Computed values

monoclinic SnGa₂NiAg₂La₃ (space group Cm, no. 8); MACE-MPA-0 (machine-learned potential); bulk modulus B0 59 GPa
trigonal LaNa₃As₂ (space group P3̄m1, no. 164); DFT (LDA); atomic volume 22.6 Å³ per atom
monoclinic GeSnSTe (space group P2₁/m, no. 11); DFT-PBEsol; average nearest-neighbor distance at the 6-coordinate Ge site 2.818 Å
tetragonal AlAuNi₂ (space group P4/mmm, no. 123); DFT (r2SCAN) (remark: without LO-TO splitting); highest Γ-point phonon frequency 320 cm-1
rhombohedral CdNiLa₂O₆ (space group R3̄, no. 148), constrained to the La₂NiZnO₆ lattice; DFT (r2SCAN) (remark: doubtful); directionally averaged hole effective mass (harmonic mean) 0.979 m_e
rhombohedral Co₃Mo (space group R3̄m, no. 166); DFT (r2SCAN); formation enthalpy 0.12 eV atom⁻¹; vs expt.: Co3Mo (P63/mmc): formation enthalpy = -21.2 kJ/mol (298 K, solid-electrolyte emf data)
tetragonal AgK₅O₂Se (space group P4/mmm, no. 123), constrained to the K₅AgO₂Po lattice; AK13; calculated Eg^dir 3.625 eV
tetragonal TaLaO₄ (space group I4₁/a, no. 88), at 15 GPa; r2SCAN+rVV10; calculated energy gap 5.02 eV
tetragonal SnCd₂SiAs₄ (space group I4̄2m, no. 121); DFT-PBEsol; DOS within ~0.2 eV of EF 0.099 states/eV per atom
Cs2MnBr4 (space group I4/mmm); DD-RSH-CAM (remark: not the ground state); largest atomic spin magnetic moment 4.698 Bohr magnetons
triclinic Ga₃ScLa₄O₁₂ (space group P1̄, no. 2); DFT (r2SCAN); atomic volume 12.2 Å³ per atom
monoclinic TiZn₂Ag₄GeS₈ (space group C2, no. 5); DFT (r2SCAN); directionally averaged hole effective mass (harmonic mean) 1.249 m_e
spinel Ga₂CdO₄, at 4 GPa; hybrid DFT (HSE06); Poisson's ratio (Hill) 0.359; polycrystalline longitudinal sound velocity 6.452 km s⁻¹; transverse sound velocity vt of the polycrystalline aggregate 3.026 km s⁻¹; Debye characteristic temperature from elastic data 452.6 K
orthorhombic Co₂RuGeSi₂ (space group Amm2, no. 38), +1% uniaxial strain parallel to [001]; DFT-PBEsol; net magnetic moment μ 0.22 μB per atom
orthorhombic AgSbTe₂ (space group Amm2, no. 38); hybrid DFT (HSE06); DOS within ~0.2 eV of EF 0.272 states/eV per atom; average Fermi velocity 7.218 10⁵ m/s
tetragonal Al₂NiIr₂Ru₃ (space group P4/mmm, no. 123); PET-OMat-S (machine-learned potential); formation enthalpy -0.28 eV atom⁻¹
H-phase Ti₂SC; DFT (LDA); DOS within ~0.2 eV of EF 0.262 states/eV per atom
FeRhAl2 (space group P4/mmm), on the lattice of FeCoAl2; DFT-PBEsol; polycrystalline longitudinal sound velocity 7.870 km s⁻¹; transverse sound velocity vt of the polycrystalline aggregate 4.421 km s⁻¹; Debye characteristic temperature from elastic data 651.3 K
cubic PbPtSr (space group P2₁3, no. 198), (001) biaxial strain, ε = +1.5%; DFT (r2SCAN); DOS within ~0.4 eV of EF 0.479 states/eV per atom; E_strain 2.701 meV per atom; average in-plane stress (σxx + σyy)/2 (tensile > 0) 0.972 GPa
L12 Pd₃V, +3% uniaxial strain parallel to [001]; BEEF-vdW; DOS within ~0.2 eV of EF 1.285 states/eV per atom; spin polarisation of the electronic states near the Fermi level 82.30 %; largest atomic spin magnetic moment 1.544 Bohr magnetons; E_strain 5.663 meV per atom; tension-positive uniaxial stress 3.995 GPa
cubic NbErPb₂O₆ (space group Fm3̄m, no. 225); DFT-PBEsol; calculated energy gap 0.00 eV
triclinic C₆H₉N₅Pd (space group P1̄, no. 2); HSE06+D3(BJ) (remark: doubtful); directionally averaged hole effective mass (harmonic mean) 4.634 m_e
monoclinic Zn₃Ag₇ (space group C2/m, no. 12), (001) biaxial strain, ε = -3%; DFT (r2SCAN); largest Ag–ligand distance in the first coordination shell 2.981 Å; relative change in the (001) interplanar spacing 4.599 %
trigonal Bi₂Ag (space group P3̄m1, no. 164); DFT-PBEsol; density ρ 10.62 g/cc; mean NN distance 2.889 Å; a 4.402 Å; lattice parameter c 4.900 Å; average nearest-neighbor distance at the 6-coordinate Ag site 2.889 Å